First-principles data

When RbH2AsO4 (I-42d) is calculated with r2SCAN, the E_form is -1.5 eV atom⁻¹. We ran r2SCAN on Ba3Ir(CN)3 (P-6) and found that its atomic volume is 22 Å3/atom. When GdZn2 (Imma) is calculated with r2SCAN, the ρ is 7.93 g/cm3, the formation energy with respect to competing phases is -41 meV atom⁻¹, the cohesion energy is 2.73 eV atom⁻¹ and the density of states at the Fermi energy is 0.73 per eV per atom. We ran r2SCAN+rVV10 on Pb29O50 (Pm) (spin-paired calculation) and found that its ρ is 8.56 g/cm3 and its cohesion energy is 3.98 eV atom⁻¹. We ran PBE on K3BiO4 (Pmn2_1) and found that its atomic volume is 24 Å3/atom. In experiments on K3BiO4 (P-1), the volume is 18.71 Å³/atom (diffraction). We ran r2SCAN on Cs3CdH5 (I4/mcm) and found that its ρ is 3.85 g/cm3, its formation energy with respect to competing phases is -6 meV atom⁻¹ and its cohesion energy is 1.91 eV atom⁻¹. We ran r2SCAN on NiHfS2 (P63mc) and found that its E_form is -1.3 eV atom⁻¹. We ran HSE06 on ordered Na0.5Li0.5Sb2 (C2/m) and found that its calculated VBM–CBM gap is 0.5 eV. When Ra2BaUO6 (P2_1/c) is calculated with r2SCAN, the atomic volume is 19 Å3/atom. We ran PBEsol on SnV2O5 (Pmmn) and found that its W (frontier d band) is 1.17 eV, its t_max (frontier d bands) is 0.147 eV, its dimensionality of the strong-hopping network is 2 and its spread in frontier d-orbital energies ε_d is 0.00 eV. When NiB (nickel monoboride) (Pnma) is calculated with PBE, the ρ is 7.11 g/cm3, the formation energy with respect to competing phases is 8 meV atom⁻¹, the cohesion energy is 5.74 eV atom⁻¹ and the density of states at the Fermi energy is 0.40 per eV per atom. In experiments on NiB (CrB type, Cmcm), the density is 7.13 g/cm³. We ran r2SCAN+rVV10 on Rb2SnOSe2 (C2/m) and found that its calculated direct band gap is 2.26 eV.